We ran LDA+U on YMnCo4 in F-43m, no. 216 and found that its mean density of states in a window of roughly ±0.2 eV centred on E_F is 1.432 states/eV per atom, its spin polarization around the Fermi energy is -29.63 % and its maximum local spin moment is 3.340 μB.
When V3Mo in Cmcm, no. 63 is calculated with GGA-PBEsol, the atomic volume is 13.5 Å^3/atom.
We ran r2SCAN meta-GGA on ordered Si0.5Sn0.5 in Cm, no. 8 and found that its atomic volume is 21.7 Å^3/atom.
We ran GGA-PBEsol on Zr2MoAu in Fm-3m, no. 225 and found that its mean density of states in a window of roughly ±0.2 eV centred on E_F is 0.778 states/eV per atom and its Fermi-surface average of v_F is 4.258 10⁵ m/s.
When wurtzite AlN in P63mc (+0.5% uniaxial strain along [0001]) is calculated with GGA-PBEsol (remark: without LO-TO splitting), the highest Γ-point phonon frequency is 709 1/cm. In experiments on AlN (F-43m), the highest zone-centre phonon is 646 cm⁻¹ (film, infrared spectroscopic ellipsometry).
We ran LDA+SOC on ReRh2 in Immm, no. 71 and found that its mean density of states in a window of roughly ±0.2 eV centred on E_F is 0.904 states/eV per atom and its Fermi-surface average of v_F is 4.399 10⁵ m/s.
When Sc3CoAl3Ge2 in P-62m, no. 189 ((10-10) in-plane biaxial strain of +0.5%) is calculated with DFT-LDA, the atomic volume is 16.0 Å^3/atom.
When LuIn in P4/mmm is calculated with HSE06 hybrid DFT, the calculated E_gap is 0.00 eV.
We ran HSE06 hybrid DFT on Ag2Ga2GeO6 in C2/m (at 6 GPa) and found that its calculated E_gap is 2.59 eV.
We ran HISS on Li6S2Se in I4/mmm, no. 139 and found that its atomic volume is 16.0 Å^3/atom.
We ran DFT-LDA on Au3PS4 in P-43m, no. 215 and found that its calculated E_gap is 0.00 eV.
We ran evGW0@PBEsol on Sr2NH in P-3m1, no. 164 and found that its calculated E_gap is 2.72 eV.